formula; space group; case; functional; remark; result; measured
Zn2GaPN4; I-4; -; DFT (LDA); -; θD from elastic constants 662.3 K; -
Ni5Fe3; P2/m; -; DFT (LDA); doubtful: it includes the strain energy of another functional's geometry; formation energy 0.00 eV/atom; -
Ba2LaVO6; Fm-3m; -; MGGAC; -; computed Eg 2.07 eV; -
Zr6CuIn; Pm-3; -; HSE12; -; volume 21.4 Å^3/atom; -
RuScGe; P-62m; -; DFT-r2SCAN; -; "phonon-limited basal-plane resistivity at 300 K 1126 μΩ cm; c-axis electron-phonon resistivity at 300 K 27.04 μΩ cm; electron-phonon coupling parameter 0.375; average distance an electron travels between collisions at 300 K 3.858 nm"; -
ZnPt2Rh; P4/mmm; -; DFT-r2SCAN; -; resistivity ρ at 300 K 9.6 μΩ cm; -
akimotoite (magnesium metasilicate); R-3; -1.5% [1-100] uniaxial strain; PET-MAD-S 1.6 (machine-learned potential); -; volume 8.7 Å^3/atom; unstrained MgSiO3 (R-3): volume = 8.75 Å³/atom (diffraction)
Ag3Pd5; Cmmm; +1.6% [010] uniaxial strain; DFT-PBEsol; -; computed Eg 0.00 eV; -
Al4CuIr2Mo; P4mm; -; DFT (LDA); -; "density of states N(E) averaged over approximately EF ± 0.2 eV 0.562 states/eV per atom; largest single-site spin moment (m_max) 0.000 μB"; -
ordered Ba3Sn0.5Ge1.5Pb; C2; -; DFT-PBEsol; -; computed Eg 0.00 eV; -
RuIrMoW; Pmmm; -; r2SCAN+SOC; -; "density of states N(E) averaged over approximately EF ± 0.2 eV 0.739 states/eV per atom; Fermi-surface average of vF 6.038 10⁵ m/s"; -
GaSb3Se4Te2; R3m; +0.8% (0001) biaxial strain; BEEF-vdW; -; "strain-induced change in total energy 0.846 meV atom⁻¹; average in-plane stress (σxx + σyy)/2 (tensile > 0) 0.586 GPa"; -